NiAg₃Cu₂Al₈ in Pm was studied in PBEsol, where its density of states within about 0.4 eV of the Fermi level equals 0.347 states/eV per atom and its energy of mixing from Ag2CuAl4 and Ni2CuAl4 in the R3m structure equals 12.67 meV/atom. Within HSE06, ordered Cu₂ZnSnSe₀.₅S₁.₅Te₂ in Cm is found to have a computed band gap of 0.34 eV. Within r2SCAN, an Ag_Au center in Zr₂AuAl₂ in C2/m (1-in-6 replacement) is found to have a density of states within about 0.4 eV of the Fermi level of 0.565 states/eV per atom. Within PET-OMat-S (machine-learned potential), ScAsS in P4/nmm is found to have a shear modulus (Hill average) of 52.32 GPa, a Young's modulus (Hill average) of 131.3 GPa, an elastic constant C11 of 170.8 GPa, an elastic constant C12 of 77.14 GPa, an elastic constant C13 of 37.10 GPa and an elastic constant C33 of 165.2 GPa. Within BEEF-vdW, a sheet of GeP in R3m (2 layers) (remark: doubtful) is found to have an electron affinity of 4.71 eV. Within vdW-DF, a neutral Ag_Sn center (site 1 of 2) in AgSn₄Sb₅ in I4/mmm (50 atoms/cell) is found to have a density of states within about 0.4 eV of the Fermi level of 0.497 states/eV per atom. Within HSE06, a (110)-oriented Ir₂ZnGa surface in P4/mmm (10.6 Å slab) (remark: doubtful: it includes the strain energy of another functional's geometry) is found to have a surface energy of 2.09 J/m2. B substituting for Ge in clinopyroxene MgGeO3 in C2/c (25% B) was studied in HSE06, where its computed widest gap near the Fermi level equals 2.550 eV, its computed gap between filled and empty levels equals 2.534 eV, its net spin moment of the cell equals 1 μB and its largest spin moment on one atom equals 0.676 μB. In the lab, undoped MgGeO3 (Pbca) shows an optical gap of 5.68 eV (polycrystal, 295 K, diffuse reflectance).